Ca3Ir4Ge4 (I-43m): theory against experiment

### Superconducting temperature
| source | value | notes |
|---|---|---|
| PBEsol with spin–orbit coupling, by Allen and Dynes formula | 3.7 K | calculated |
| anisotropic Eliashberg theory in r2SCAN | 5 K | calculated |
| r2SCAN, by Allen and Dynes formula | 5.7 K | calculated |
| r²SCAN | 5 K | calculated |
| PBEsol with spin–orbit coupling | 3.1 K | calculated |
| r2SCAN, by McMillan's formula | 5.5 K | calculated |
| PBEsol with spin–orbit coupling, by McMillan's formula | 3.6 K | calculated |
| isotropic Eliashberg theory in r2SCAN | 4.4 K | calculated |
| experiment | 1.8 K | roughly, from the heat capacity, on a polycrystal |

### Band gap
| source | value | notes |
|---|---|---|
| r²SCAN | 0.00 eV | calculated |
| GGA-PBEsol | 0.00 eV | calculated |
| r2SCAN+rVV10 | 0.00 eV | calculated |
| experiment | 0 eV | a metal, no gap |

### Lattice constant a
| source | value | notes |
|---|---|---|
| r²SCAN | 7.582 Å | calculated |
| experiment | 7.57 Å | 293 K, powder X-ray diffraction |
| experiment | 7.582 Å | diffraction |

### Resistivity at 300 K
| source | value | notes |
|---|---|---|
| PBEsol with spin–orbit coupling | 190 μΩ cm | calculated |
| the Boltzmann equation for a metal (on r2SCAN's electron-phonon coupling, with PBEsol's spin-orbit correction) | 195.1 μΩ cm | calculated |
| r²SCAN | 180 μΩ cm | calculated |
| experiment | 400 μΩ cm | polycrystal, 300 K, four-probe |

### Debye temperature
| source | value | notes |
|---|---|---|
| r²SCAN | 277 K | calculated |
| experiment | 235 K | polycrystal, calorimetric, relaxation calorimetry |